Calculated properties

formula & symmetry & case & method & remark & result & measured \\
\hline
Pd$_2$B & C2/m & lattice fixed to that of Ni$_2$B & HSEsol & - & DOS within ~0.2 eV of E$_F$ 0.181 states/eV per atom & - \\
InGa3Te3S & P3m1 & - & MN15 & - & calculated minimum direct band gap 2.422 eV & - \\
Cu2Al2S3Te & C2 & +1.5% biaxial strain in the (100) plane & DFT (r2SCAN) & - & volume 20.6 Å^3/atom & - \\
Ti2Rh2Co3Ni & Fmmm & - & DFT-LDA & doubtful: it includes the strain energy of another functional's geometry & mixing energy relative to TiRhCo$_2$ and TiRhNi$_2$ in the P4/mmm structure 5.298 meV atom⁻¹ & - \\
KNbO2 & R3m & - & DFT (r2SCAN) & - & formation energy from the elements -2.34 eV atom⁻¹ & - \\
Ga$_3$AlBP$_5$ & R3m & -1.5% axial strain in the [11$\bar{2}$0] direction & r²SCANh & - & volume 18.4 Å^3/atom & - \\
VTa$_2$NbC$_4$ & P4/mmm & lattice fixed to that of TiTa$_2$NbC$_4$ & DFT (r2SCAN) & - & DOS within ~0.2 eV of E$_F$ 0.443 states/eV per atom & - \\
Ti$_3$Ag & Pm$\bar{3}$n & -1% (001) biaxial strain & DFT (PBEsol) & - & lowest zone-centre optic mode frequency (negative when imaginary) 123.7 cm⁻¹ & - \\
Ag$_2$CdSiSe$_3$Te & Cm & under biaxial strain of +3% in the (100) plane, other dimensions fixed & hybrid DFT (HSE06) & without LO-TO splitting & maximum zone-center phonon frequency (no LO-TO splitting) 387 cm⁻¹ & - \\
Ga$_3$BNAs$_3$ & Cm & - & DFT (PBEsol) & - & K$_0$ 84 GPa & - \\
BaSr$_2$CaSe$_4$ & Cmmm & -1.5% (010) biaxial strain & DFT (r2SCAN) & without LO-TO splitting & maximum zone-center phonon frequency (no LO-TO splitting) 209 cm⁻¹ & - \\
Ra$_2$LaBiO$_6$ & R$\bar{3}$ & - & hybrid DFT (HSE06) & - & calculated minimum direct band gap 3.706 eV & - \\
Ga6PSb5 & P3m1 & - & DFT (PBEsol) & metallic, and in good metals electrons carry most of the heat; the lattice part leaves out scattering by electrons, so may be too high & lowest zone-centre optic mode frequency (negative when imaginary) 29.41 cm⁻¹; mean phonon thermal conductivity κ$_{ph}$ at a temperature of 300 K 13.86 W/(m K); phonon thermal conductivity κ$_{ph}$ in the plane normal to c at room temperature 15.61 W/(m K); isotopically pure lattice thermal conductivity κ$_{pure}$ at room temperature, averaged over x, y and z 14.11 W/(m K) & - \\
γ-silicon nitride & Fd$\bar{3}$m & +1% (111) biaxial strain & non-SCC DFTB (tight binding) & - & volume 9.4 Å^3/atom & unstrained Si3N4 (P63/m): volume 10.39 Å³/atom (150 K, diffraction) \\
Au$_3$Rh & Pm$\bar{3}$m & - & DFT-LDA & doubtful & DOS within ~0.2 eV of E$_F$ 0.946 states/eV per atom & - \\
VTaGe$_4$ & C2/m & at 20 GPa & optB88-vdW & - & DOS within ~0.2 eV of E$_F$ 0.336 states/eV per atom & - \\